1. Fe1 Sn1 U1 (space group P-62m, no. 189): PET-OMat-S (machine-learned potential) formation energy per atom -0.08 eV per atom
2. PtNi4 (space group I4/mmm): HSE12s magnetization M 0.87 μB per atom
3. Al1 La1 Pd1 (space group C2/m, no. 12): HSE06 mean density of states in a window of roughly ±0.2 eV centred on EF 0.397 states/eV per atom
4. Ag1 S3 Sn1 Tl1 (space group Cmcm, no. 63), (001) biaxial strain, ε = -0.8%: HSE06 calculated minimum vertical band gap 1.084 eV, median ħω of optical transitions 4.147 eV
5. Hg1 I1 (space group I4/mmm, no. 139), at p = 0.5 GPa: r2SCAN+D3(BJ) atomic volume 34.8 Å³/atom; vs lab value: Hg1 I1 (I4/mmm) at ambient pressure: volume = 35.39 Å³/atom (diffraction)
6. Br1 C1 N1 (space group I4mm, no. 107): SevenNet-0+D3(BJ) (machine-learned potential) min. optical phonon freq. at Γ (imag. as negative) 90.81 cm⁻¹
7. HfTi3MoTe10 (space group P3m1): rev-vdW-DF2 mean density of states in a window of roughly ±0.4 eV centred on EF 0.567 states/eV per atom
8. Mo1 S6 V2 (space group P-1, no. 2), fixed V2MoSe6 cell: PBEsol+DMFT maximum long-time d-shell magnetic moment in the paramagnetic phase 0.797 μ_B, maximum instantaneous local moment of a d shell 1.901 μ_B, quasiparticle mass enhancement 1.585
9. Ga1 In3 Se1 Te3 (space group Cm, no. 8): PBEsol calculated energy band gap 0.00 eV
10. C6H16O14 (space group P-1, no. 2), at p = 4 GPa: rVV10 CBM effective mass 0.67 m₀
11. Fe7 Pt1 (space group Cmmm, no. 65): PBEsol atomic volume 11.7 Å³/atom
12. Al1 Hg1 Sb1 Se1 (space group R3m, no. 160): Hartree-Fock atomic volume 30.5 Å³/atom
13. Hf1 In2 Mg1 O6 (space group R-3, no. 148), -1.5% [1-100] uniaxial strain, lateral dimensions fixed: PET-MAD-S 1.6 (machine-learned potential) strain energy per atom 2.480 meV/atom, σ (uniaxial, tension positive) -4.277 GPa
14. Gd1 K1 S1 Se1 (space group R3m, no. 160): LDA magnetization M 1.75 μB per atom
15. Ga5AlP2As4 (space group Pmm2), +1.8% shear strain between [010] and [001]: HSE06@PBE calculated minimum vertical band gap 1.853 eV
16. Hf1 Ir1 Mn1 Rh1 (space group F-43m, no. 216): PBEsol formation energy per atom -0.58 eV per atom